Calculated properties

B3 aluminum arsenide
functional: DFT-r2SCAN
lattice parameter a: 5.677 Å
density: 3.700 g/cm^3
average nearest-neighbor distance: 2.458 Å
shortest nearest-neighbor distance: 2.458 Å
observed: a = 5.66 Å (cubic, single crystal, 300 K), density = 3.7 g/cm³ (zincblende, 298 K)

zinc blende mercuric telluride
functional: DFT-PBEsol
lattice parameter a: 6.510 Å
density: 7.900 g/cm^3
average nearest-neighbor distance: 2.819 Å
average distance between Hg and its 4 nearest neighbours: 2.819 Å
observed: a = 6.46 Å, density = 8.079 g/cm³ (single crystal, 290 K)

In2TeSe (R3m), point defect As_Se, substitution level 1/7
functional: r²SCAN+D3(BJ)
lattice parameter a: 4.191 Å
lattice parameter c: 25.49 Å
mean dopant-site bond length (CN = 3): 2.633 Å
relative change in volume per atom: -1.385 %

InBP2 (P-4m2), Sn substituting for In, 1 in 8
functional: DFT-PBE
lattice parameter a: 3.594 Å
mean dopant-site bond length (CN = 4): 2.520 Å
relative change in volume per atom: 0.100 %

Pb2SSe (P4/mmm)
functional: DFT-r2SCAN
lattice parameter a: 4.301 Å
lattice parameter c: 6.082 Å
density: 7.757 g/cm^3
average nearest-neighbor distance: 3.041 Å
average distance between Pb and its 6 nearest neighbours: 3.041 Å

GeCrTe3 (R-3)
functional: PBE+D3(BJ)
lattice parameter a: 6.820 Å
lattice parameter c: 19.73 Å
density: 6.361 g/cm^3
average nearest-neighbor distance: 2.590 Å
mean interlayer spacing ⟨d⟩: 6.577 Å
observed: a = 6.827, c = 20.562 Å (trigonal R-3 layered, single crystal, hexagonal setting, literature diffraction), density = 6.091 g/cm³ (trigonal, 293 K, calculated from X-ray cell)

Mo5W (P2/m)
functional: DFT-PBEsol
lattice parameter a: 2.715 Å
lattice constant b: 4.438 Å
lattice parameter c: 7.668 Å
density: 11.93 g/cm^3
average nearest-neighbor distance: 2.709 Å
lattice angle β of the conventional cell: 90.07 degrees

molybdenum mononitride (MoN) (P63/mmc)
functional: DFT-PBE
lattice parameter a: 2.861 Å
lattice parameter c: 11.40 Å